HSE06 run on tin(IV) sulfide in #58, constrained to the PbS2 lattice finished: calculated smallest direct gap = 1.152 eV; vs measured: unstrained SnS2 (P-3m1): smallest direct gap 2.88 eV (optical measurement)
HSEsol run on CdSbP in #24, constrained to the CdAsP lattice finished: calculated smallest direct gap = 1.358 eV